Simulation summary

Measurements on unstrained BN (P63/mmc) find a volume of 9.04 Å³/atom (diffraction). rev-vdW-DF2 gives hexagonal BN (+1.6% axial strain in the [112̄0] direction) an average volume per atom of 9.0 Å³ per atom.
optB86b-vdW predicts that SrGeMoO₆ (space group P312) has a calculated E_gap of 1.89 eV.
DFT (PBE) gives Hf₂IrAgSn₂ (space group R3m) (-1.6% axial strain in the [11̄00] direction) a directional harmonic mean hole mass ⟨1/mh*⟩⁻¹ of 0.532 m_e.
As measured, Mn2Sb (Cu2Sb type, P4/nmm) has an ordered moment of 2.1 μB (for Mn, Mn1 site, antiparallel to Mn2). r2SCAN meta-GGA predicts that Mn2Sb (space group P4/nmm) (spins alternating (100) planes) (remark: doubtful: a label or description may not fit the structure that was computed) has a maximum local spin moment of 3.178 μB.
DFT (PBEsol) gives Pt₃NiGeSi₃ (space group Pm) (-2% axial strain in the [100] direction) a N(E) within ~0.2 eV of EF of 0.287 states/eV per atom, an E(ε) − E(0) of 3.647 meV atom⁻¹ and a uniaxial normal stress (compression negative) of -4.192 GPa.
DFT-LDA predicts that InTe (space group P63/mmc) (remark: without LO-TO splitting) has a highest Γ-point phonon frequency of 208 cm⁻¹.
MS2 predicts that In₂AlPAs₂ (space group Cm) (4 GPa) has an average electron effective mass of 0.09 m_e.
When MgSiN2 (Pna21) is measured, the bulk modulus is 184 GPa (powder). MACE-MPA-0 (machine-learned potential) gives MgSiN2 (space group R3m) an incompressibility of 141 GPa.
r2SCAN meta-GGA predicts that InBN₂ (space group R3m) has a density ρ of 6.025 g cm⁻³, a nearest-neighbor distance averaged over all atoms of 1.704 Å, an a of 3.076 Å, a cell length c of 15.50 Å and an average distance from the N site to its first coordination shell of 1.754 Å.
DFT (PBEsol) gives Ge₂HfZrO₆ (space group P4/mmm) (10 GPa) an average volume per atom of 12.8 Å³ per atom.
PET-OMAD-S (machine-learned potential) predicts that GeSi7 (space group Amm2) (remark: without LO-TO splitting) has a highest Γ-point phonon frequency of 497 cm⁻¹.
SevenNet-0 (machine-learned potential) predicts that CoCuAl₂ (space group P4/mmm) (remark: without LO-TO splitting) has a highest Γ-point phonon frequency of 311 cm⁻¹.
HSE06@PBE gives a sheet of Sb2SeTe2 (+2.4% biaxial strain in its plane) (remark: doubtful) a VBM depth below vacuum of 5.26 eV.
PET-MAD-S 1.6 (machine-learned potential) predicts that Ba₃Al₃SiGe₂ (space group R32) has an average volume per atom of 28.1 Å³ per atom.
As measured, SiS2 (I-42d) has a volume of 21.34 Å³/atom (diffraction). PET-OMAD-S+D3(BJ) (machine-learned potential) gives tetragonal SiS₂ (space group I4̄2d) an average volume per atom of 20.2 Å³ per atom.
DFT-LDA predicts that ordered In₀.₅Ga₀.₅N (space group P3m1) (remark: without LO-TO splitting) has a highest Γ-point phonon frequency of 663 cm⁻¹.